DFT results

mBJ predicts that Y2Hf2O5Se2 in I4/mmm, No. 139 (under an applied pressure of 4 GPa) has a theoretical band gap of 2.91 eV.
GW (G0W0@PBEsol) gives ordered Ge0.25Si0.75O2 in Cmmm, No. 65 a theoretical band gap of 6.47 eV.
PBEsol0 gives YSc2In2N5 in Imm2, No. 44 a theoretical band gap of 2.66 eV.
revPBE+D3(BJ) gives orthorhombic SrSnO3 in Pnma (+1% uniaxial strain along [010]) a theoretical band gap of 1.70 eV. Experimentally, unstrained SrSnO3 (Pnma) has a band gap of 3.93 eV.
r2SCAN+rVV10 gives wurtzite CdO (remark: doubtful: so small a gap may close between the k-points) a theoretical band gap of 0.10 eV. In the lab, CdO (Fm-3m) shows an optical gap of 2.3 eV (undoped).
r2SCAN+D3(BJ) predicts that Sb2PI in P3m1, No. 156 (under an applied pressure of 6 GPa) has a theoretical band gap of 0.00 eV.
PBEsol+D3(BJ) predicts that GaInAsSb in R3m, No. 160 (+3% axial strain in the [0001] direction) has a theoretical band gap of 0.00 eV.
HSE06 predicts that ordered Hf0.25Zr0.75O2 in P-42m, No. 111 has a theoretical band gap of 5.82 eV.
r²SCAN gives Ba2FeNbO6 in P4/mmm, No. 123 (+2.4% axial strain in the [001] direction) (remark: not the ground state) a theoretical band gap of 0.00 eV.
HSE06@PBE predicts that MoSSe in P-3m1 has a theoretical band gap of 1.03 eV. In the lab, MoSSe (Janus 1H monolayer, P3m1) shows an optical gap of 1.75 eV (monolayer, 77 K, photoluminescence).
revPBE gives GaAl3N4 in P-43m (-2% biaxial strain in the (001) plane) a theoretical band gap of 3.39 eV. In the lab, Al0.75Ga0.25N (alloy, wurtzite, P63mc) shows a band gap of 5.25 eV (film, 300 K, deep-UV photoluminescence).
HSE06@PBE gives Cs2PdF6 in Fm-3m (-2% uniaxial strain along [111]) a theoretical band gap of 4.48 eV.
HSE06@PBE gives hexagonal Na3Sb (+0.8% (0001) biaxial strain) a theoretical band gap of 1.00 eV. When Na3Sb (hexagonal, P63/mmc) is measured, the band gap is 1.1 eV (n-type photocathode).
HSE06@PBE gives a freestanding sheet of TlGaSe2 a theoretical band gap of 1.56 eV.
PBE0 gives TiF2Cl2 in Cmmm, No. 65 a theoretical band gap of 3.31 eV.
PBE0@PBE gives Cd3Se3O10 in P21 (-4.5% biaxial strain in the (010) plane, other dimensions held) a theoretical band gap of 5.77 eV. Experiment gives unstrained Cd3Se3O10 (P21) a band gap of 4.39 eV (298 K, UV-vis diffuse reflectance).